Calculated properties

With DFT (r2SCAN), we obtain for wurtzite GaN (P6_3mc) (+2% biaxial strain in the (11-20) plane) an a-axis lattice constant of 3.222 angstrom, a cell parameter along the c axis of 5.287 angstrom, a volumetric mass density of 5.943 g cm⁻³, an average nearest-neighbor distance of 1.957 angstrom, a shortest Ga–neighbor distance in the first coordination shell of 1.957 angstrom and a d_max from Ga to its first coordination shell of 1.981 angstrom. In experiments on unstrained GaN (P63mc), the density is 6.1 g/cm³ (298 K). In experiments on unstrained GaN (α, P63mc), a = 3.189, c = 5.184 Å. Calculations on Ge2N2O (Cmc2_1) (-1% uniaxial strain along [010]) with DFT (r2SCAN) yield an a-axis lattice constant of 9.350 angstrom, a unit-cell parameter b of 5.717 angstrom, a cell parameter along the c axis of 5.125 angstrom, a volumetric mass density of 4.589 g cm⁻³, an average nearest-neighbor distance of 1.784 angstrom and a shortest N–neighbor distance in the first coordination shell of 1.822 angstrom. When Ge2N2O (Cmc21) is measured, a = 9.312, b = 5.755, c = 5.105 Å (diffraction, on the paper's own axes). With hybrid DFT (HSE06), we obtain for CsPN2 (Fd-3m) an a-axis lattice constant of 7.592 angstrom, a volumetric mass density of 5.825 g cm⁻³ and an average nearest-neighbor distance of 2.020 angstrom. With DFT (r2SCAN), we obtain for Cu2HgGeTe2SSe (Cm) (-2.4% uniaxial strain along [001]) an a-axis lattice constant of 8.404 angstrom, a unit-cell parameter b of 8.504 angstrom, a cell parameter along the c axis of 6.863 angstrom, a volumetric mass density of 6.417 g cm⁻³, an average nearest-neighbor distance of 2.417 angstrom and a shortest Ge–neighbor distance in the first coordination shell of 2.281 angstrom. With r2SCAN+D3(BJ), we obtain for O (Cmcm) (at 6 GPa) an a-axis lattice constant of 6.916 angstrom, a unit-cell parameter b of 3.761 angstrom, a cell parameter along the c axis of 2.936 angstrom and a volumetric mass density of 2.783 g cm⁻³. In experiments on O2 (solid) at ambient pressure, the density is 1.512 g/cm³ (30 K). With DFT (r2SCAN), we obtain for SrO2 (Cmcm) (+2% biaxial strain in the (001) plane) an a-axis lattice constant of 5.281 angstrom, a unit-cell parameter b of 8.402 angstrom, a cell parameter along the c axis of 4.856 angstrom, a volumetric mass density of 3.688 g cm⁻³, an average nearest-neighbor distance of 1.852 angstrom and a shortest Sr–neighbor distance in the first coordination shell of 2.552 angstrom. In the lab, unstrained SrO2 (tetragonal, I4/mmm) shows a density of 4.71 g/cm³ (X-ray density). With DFT (PBEsol), we obtain for HfSnSe2Te2 (C2/m) an a-axis lattice constant of 14.25 angstrom, a unit-cell parameter b of 3.813 angstrom, a cell parameter along the c axis of 7.111 angstrom, a volumetric mass density of 7.031 g cm⁻³, an average nearest-neighbor distance of 2.777 angstrom and a β (conventional cell) of 119.7 degrees. Calculations on Cs4Cu3Ag (Pmm2) with DFT (r2SCAN) yield an a-axis lattice constant of 4.744 angstrom, a unit-cell parameter b of 5.416 angstrom, a cell parameter along the c axis of 12.39 angstrom, a volumetric mass density of 4.330 g cm⁻³, an average nearest-neighbor distance of 2.988 angstrom and an average distance from Cs to its 2 nearest neighbors of 3.485 angstrom. Calculations on LaHf2Zn3In6 (C2/m) with DFT (r2SCAN) yield an a-axis lattice constant of 10.85 angstrom, a unit-cell parameter b of 6.238 angstrom, a cell parameter along the c axis of 7.578 angstrom, a volumetric mass density of 8.944 g cm⁻³, an average nearest-neighbor distance of 2.983 angstrom and a β (conventional cell) of 90.09 degrees. Calculations on ordered BeHg2Te0.5Se2.5 (Cm) (-1.5% biaxial strain in the (001) plane) with hybrid DFT (HSE06) yield an a-axis lattice constant of 7.120 angstrom, a unit-cell parameter b of 12.17 angstrom, a cell parameter along the c axis of 6.895 angstrom, a volumetric mass density of 7.463 g cm⁻³, an average nearest-neighbor distance of 2.374 angstrom and a shortest Te–neighbor distance in the first coordination shell of 2.424 angstrom. Calculations on Li2TlI3 (P-4m2) with DFT (r2SCAN) yield an a-axis lattice constant of 4.367 angstrom, a cell parameter along the c axis of 10.91 angstrom, a volumetric mass density of 4.781 g cm⁻³, an average nearest-neighbor distance of 2.921 angstrom, a shortest I–neighbor distance in the first coordination shell of 2.748 angstrom and a d_max from I to its first coordination shell of 2.784 angstrom. With HSE06+D3, we obtain for GaBNAs (P-6m2) an a-axis lattice constant of 3.267 angstrom, a cell parameter along the c axis of 7.207 angstrom, a volumetric mass density of 4.224 g cm⁻³, an average nearest-neighbor distance of 1.886 angstrom, a shortest B–neighbor distance in the first coordination shell of 1.886 angstrom and a d_max from B to its first coordination shell of 1.886 angstrom. Calculations on ordered Cs0.5Rb0.5Au (P4/mmm) with DFT (r2SCAN) yield an a-axis lattice constant of 4.194 angstrom, a cell parameter along the c axis of 8.343 angstrom, a volumetric mass density of 6.928 g cm⁻³ and an average nearest-neighbor distance of 3.586 angstrom. Calculations on CaMg2AsBi (P3m1) with DFT (r2SCAN) yield an a-axis lattice constant of 4.544 angstrom, a cell parameter along the c axis of 7.424 angstrom, a volumetric mass density of 4.660 g cm⁻³ and an average nearest-neighbor distance of 2.822 angstrom. With DFT (r2SCAN), we obtain for LaYS2 (P4/mmm) an a-axis lattice constant of 4.050 angstrom, a cell parameter along the c axis of 5.716 angstrom, a volumetric mass density of 5.170 g cm⁻³ and an average nearest-neighbor distance of 2.858 angstrom. Calculations on BaEu4Y (P4/mmm) with DFT (PBEsol) yield an a-axis lattice constant of 3.830 angstrom, a cell parameter along the c axis of 15.90 angstrom, a volumetric mass density of 5.940 g cm⁻³ and an average nearest-neighbor distance of 3.663 angstrom.